DFT results

TiWMo2Co12 in P-6m2, V substituting for Mo, 1 in 6 by r²SCAN+SOC (remark: doubtful: it includes the strain energy of another functional's geometry) => substitution energy E_sub -0.5 eV
ScCoSn₄ in Fmmm, point defect Rh_Co, 1/4 substitution by hybrid DFT (HSE06) => substitution energy E_sub -2.1 eV
RbIF, thin (101)-oriented layer, around 8 Å in thickness, indices relative to the ordered structure's axes, outermost Rb exchanged for Na by optB88-vdW => VBM depth below vacuum 5.1 eV
SrYAgSSe2 in Cmcm by hybrid DFT (HSE06) => calculated bandgap 2.3 eV
NiCu4Al5 in P4/mmm, (101) surface, 11.6 Å film by DFT (r2SCAN) => electronic DOS in a window of about ±0.2 eV centered on the Fermi energy 0.293 states/eV per atom
MnFe₄CoNi₂ in P2/m, neutral point defect V_Fe (next to 2 Co, 4 Fe, 2 Mn and 4 Ni), 32-atom host supercell, chemical potentials taken from the elemental phases by hybrid DFT (HSE06) (remark: doubtful: it includes the strain energy of another functional's geometry) => E_form 0.5 eV
AlB2-type zirconium boride in P6/mmm, point defect Rh_Zr, 1/8 substitution by DFT (r2SCAN) => substitution energy E_sub 4.4 eV
BiNbO₄ (bismuth orthoniobate) in P1̄, point defect Sc_Nb (site 1 of 2), 1/4 substitution by hybrid DFT (HSE06) (remark: doubtful) => calculated width of the largest electronic gap close to E_F 1.924 eV [experiment: undoped BiNbO4 (P-1): band gap = 3.36 eV (powder, diffuse reflectance)]
LaSeCl (100) in Pnma, slab thickness = 11.3 Å by r²SCAN+SOC => VBM depth below vacuum 5.9 eV
Pd₂Ge in P31m, point defect In_Ge (site 1 of 2), 1/9 substitution by DFT (r2SCAN) => substitution energy E_sub 0.7 eV
monoclinic LaTaO4 in P21/c, Sc substituting for Ta, 1 in 4 by DFT (r2SCAN) => calculated width of the largest electronic gap close to E_F 3.185 eV, calculated energy of the lowest unoccupied state relative to the highest occupied state 0.613 eV
Y₄O in Pm3̄m by r²SCAN+SOC => electronic DOS in a window of about ±0.4 eV centered on the Fermi energy 1.159 states/eV per atom
TiW₃ (0001) in R3̄m, slab thickness = 3.7 Å by r²SCAN+rVV10+SOC (remark: doubtful) => electronic DOS in a window of about ±0.2 eV centered on the Fermi energy 0.900 states/eV per atom
Cd2MnHgTe4 in Pmm2, Fe substituting for Mn, 1 in 4 by MACE-MPA-0+D3(BJ) (machine-learned potential) => substitution energy E_sub 1.0 eV
SrZn2F6 in P-31m, (11-20) surface, 8.0 Å film by hybrid DFT (HSE06) => VBM depth below vacuum 9.3 eV
theta-Al2Cu in I4/mcm by SG4 => electronic DOS in a window of about ±0.4 eV centered on the Fermi energy 0.340 states/eV per atom
Ca₆S₅ (010) in C2/m, slab thickness = 17.9 Å by WC (remark: doubtful: it includes the strain energy of another functional's geometry) => specific surface energy 0.9 J/m2
Mg₉In₂Sn in P4/mmm, point defect Ag_Mg (site 1 of 4), 1/36 substitution by r²SCAN+D3(BJ) => electronic DOS in a window of about ±0.4 eV centered on the Fermi energy 0.368 states/eV per atom
Sr₂RuRhO₆ in R3̄, neutral point defect Hᵢ, 30-atom simulation cell by DFT (r2SCAN) => total spin magnetic moment of the cell 8 μB, largest atomic spin magnetic moment 1.564 μB
CoPt₃ in I4/mmm by MEAM (force field) => elastic stiffness constant C44 104.9 GPa, Poisson's ratio (Voigt–Reuss–Hill average) 0.368, v_L (polycrystal) 4.363 km/s, polycrystalline transverse sound velocity 1.992 km/s, Debye characteristic temperature from elastic data 275.1 K
HfNb₂Al₄ in I4/mmm by DFT (r2SCAN) => mean atomic volume 17 A^3/atom
Ni (nickel) in Fm3̄m, vanadium substitutional, 1/27 substitution by DFT (PBEsol) => length of lattice vector a 3.468 Å, mean dopant–neighbour distance over the 12 closest atoms 2.443 Å, ΔV_atom/V_atom 0.344 %
V₁₃W₃ in Amm2 by DFT (LDA) => electronic DOS in a window of about ±0.4 eV centered on the Fermi energy 1.417 states/eV per atom
Zr₂GaC in R3̄m by DFT (r2SCAN) => mean atomic volume 17 A^3/atom